DFT results

| Formula | Symmetry | System | Theory | Remark | Result | measured |
|---|---|---|---|---|---|---|
| W2TiRuO8 | P2/m | - | SevenNet-l3i5 (machine-learned potential) | doubtful: it relaxed to a cell whose proportions differ from the given one's by over 8% | B_0 211 GPa | - |
| CaSn2ZnO4 | I4mm | - | PBE+D3(BJ) | - | ΔE_f -1.62 eV/atom | - |
| rock salt InN | Fm-3m | at the lattice parameters of ScN | PBE | - | Poisson's ratio (Hill) 0.288; longitudinal sound velocity v_l (polycrystalline) 7.039 km/s; speed of sound (shear waves, polycrystal) 3.839 km/s; Debye temperature from elastic constants 564.3 K | unstrained InN (P63mc): Debye temperature = 674 K (300 K) |
| Ba2SrTi3O9 | P4mm | -2.4% (001) biaxial strain | r2SCAN | - | calculated min. direct gap 3.142 eV | - |
| TaSi2 | P6/mmm | - | r2SCAN | doubtful | DOS within ~0.2 eV of E_F 0.378 states/eV per atom; average v_F 9.518 10⁵ m/s | - |
| ZrRuN2 | P4/mmm | on the lattice of ZrCrN2 | PBEsol | - | longitudinal sound velocity v_l (polycrystalline) 7.097 km/s; speed of sound (shear waves, polycrystal) 3.200 km/s; Debye temperature from elastic constants 490.2 K | - |
| BiSbTe3 | R3m | R3m ordered phase, 33% dissimilar pairs | PBE+D3(BJ) | - | cell volume per atom 32.5 A^3/atom | - |
| KAsO2 | Pbcm | -2% (100) biaxial strain | PBEsol | - | lowest Γ-point phonon frequency excluding acoustic modes (imaginary reported as negative) 38.48 cm⁻¹; direction-averaged optical dielectric constant 3.328; mean long-wavelength refractive index 1.824 | - |
| In6P5Sb | Cm | -1% uniaxial strain along [100] | PET-OMAD-S (machine-learned potential) | - | strain energy E_s 0.410 meV/atom; uniaxial stress (+ tensile, − compressive) -0.486 GPa | - |
| CdPbSe2 | P4mm | - | r2SCAN | doubtful: it includes the strain energy of another functional's geometry | ΔE_f -0.43 eV/atom | - |
| B1 AgBr | - | P21/m before relaxation | vdW-DF-C09 | - | relative energy (rocksalt phase = 0) 0.13 meV/atom | - |
| WTiCGe | R3m | - | PET-MAD-S 1.6 (machine-learned potential) | - | lowest Γ-point phonon frequency excluding acoustic modes (imaginary reported as negative) 96.08 cm⁻¹ | - |
| NaCl-type ZnS | - | - | PET-OMat-S (machine-learned potential) | - | cell volume per atom 16.7 A^3/atom | ZnS (4-layer polytype, P63mc): volume = 19.81 Å³/atom (diffraction) |
| ordered ZnSe0.5Te0.5 | R3m | +1.2% (0001) biaxial strain | PBEsol | - | cell volume per atom 25.5 A^3/atom | - |
| ordered In0.5Ga0.5S | P-6m2 | - | vdW-DF-cx | - | B_0 35 GPa | - |
| TiFeCoPt | P4mm | +2% strain applied along the [110] axis | PET-OMat-S (machine-learned potential) | - | cell volume per atom 13.7 A^3/atom | - |